compound	space group	case	functional	result	experimental value
Te2Zn2Zr7	#44	-	r2SCAN meta-GGA	highest magnetic moment on any atom 0.17 μB; spontaneous magnetization 0.00 T; magnitude of the spin polarization at the Fermi level 0.0 %; energy gain of the FM state over the most stable alternative spin configuration -1 meV per magnetic atom	-
Br3CsMn	#194	-	r2SCAN meta-GGA	formation enthalpy -1.62 eV per atom	-
NiAuF6	R-3	-	HSE06 hybrid DFT	highest magnetic moment on any atom 1.69 μB; spontaneous magnetization 0.11 T; energy gain of the FM state over the most stable alternative spin configuration 9 meV per magnetic atom	-
GaIrTh	#189	-	r2SCAN meta-GGA	formation enthalpy -0.98 eV per atom	-
BiEuSn	#141	-	r2SCAN+rVV10	bulk elastic modulus 47 GPa	-
Ag3CsO2	#164	-	r2SCAN meta-GGA	formation enthalpy -0.46 eV per atom	-
zincochromite (Cr2O4Zn)	-	-	r2SCAN meta-GGA	highest magnetic moment on any atom 2.40 μB; spontaneous magnetization 0.00 T; energy gain of the FM state over the most stable alternative spin configuration -38 meV per magnetic atom	-
Ir2Lu7S2	#44	-	DFT (PBE)	atomic volume 22.5 Å^3/atom	-
Ga2O3	#62	-	r2SCAN+U	atomic volume 9.6 Å^3/atom	Ga2O3 (C2/m): volume = 10.44 Å³/atom (273 K, diffraction)
N3TaTh	#74	-	r2SCAN meta-GGA	atomic volume 13.1 Å^3/atom	-
Mn2FeTaO6	R3	-	r2SCAN+U	crystallographic density Dx 6.49 g/cm3	-
CrGaVZr	#216	-	r2SCAN+rVV10	highest magnetic moment on any atom 3.28 μB; spontaneous magnetization 0.00 T; energy gain of the FM state over the most stable alternative spin configuration -684 meV per magnetic atom	-
CeCs2I6	#225	-	r2SCAN+rVV10	formation enthalpy -1.58 eV per atom	-
TlSbTe2	R-3m	-	HSE06 hybrid DFT	calculated lowest direct bandgap 0.33 eV	-
As2W	#12	-	r2SCAN meta-GGA	net spin moment 0.00 μ_B/atom	-
Br3Fe	#148	-	r2SCAN+U	calculated lowest direct bandgap 1.85 eV	-
S4V5	#87	-	r2SCAN meta-GGA	modulus of rigidity 87 GPa; Young's modulus 215 GPa	-
RhNbO4	P-1	-	r2SCAN meta-GGA	atomic volume 11.2 Å^3/atom	-
F7Gd2Rb	#12	-	DFT (PBE)	formation enthalpy -3.77 eV per atom	-
KHgAs	P63/mmc	-	r2SCAN+rVV10	crystallographic density Dx 6.01 g/cm3; cohesive energy 2.02 eV per atom; N(EF) 0.032 per eV per atom	-
rhombohedral ClOY	-	-	optB86b-vdW	atomic volume 19.1 Å^3/atom	ClOY (P4/nmm): volume = 16.75 Å³/atom (diffraction)
Al2CdTe4	#23	-	r2SCAN+rVV10	crystallographic density Dx 4.86 g/cm3; cohesive energy 3.17 eV per atom	Al2CdTe4 (defect chalcopyrite (uncertain), I-4): density = 5.1 g/cm³
AgIn3Sb2Te2	Cm	-	r2SCAN+rVV10	net spin moment 0.00 μ_B/atom	-
AuI2Li	#111	-	r2SCAN+rVV10	crystallographic density Dx 5.81 g/cm3; decomposition energy ΔEd (compound minus competing phases) 35 meV/atom; cohesive energy 2.76 eV per atom	-
MgS2Zr	#156	-	r2SCAN meta-GGA	crystallographic density Dx 4.23 g/cm3; decomposition energy ΔEd (compound minus competing phases) 42 meV/atom; cohesive energy 5.05 eV per atom; N(EF) 0.04 per eV per atom	-
CuLuSe3Sr	#63	-	r2SCAN meta-GGA	formation enthalpy -1.75 eV per atom	-
CuLaOTe	#129	-	HSE06 hybrid DFT	calculated bandgap 2.17 eV	band gap = 2.31 eV (298 K, bulk sample)
BaCo2OS2	#59	-	HSE06 hybrid DFT	calculated lowest direct bandgap 3.41 eV	-
CaCuIn2	#63	-	r2SCAN meta-GGA	crystallographic density Dx 6.26 g/cm3; decomposition energy ΔEd (compound minus competing phases) 39 meV/atom; cohesive energy 3.10 eV per atom; N(EF) 0.28 per eV per atom	-
Ba5GaIr5	#38	-	r2SCAN meta-GGA	atomic volume 29.3 Å^3/atom	-
FeO3Y	#194	-	r2SCAN+U	net spin moment 0.00 μ_B/atom	-
Al3O2	#166	without spin polarization	r2SCAN meta-GGA	atomic volume 12.0 Å^3/atom	-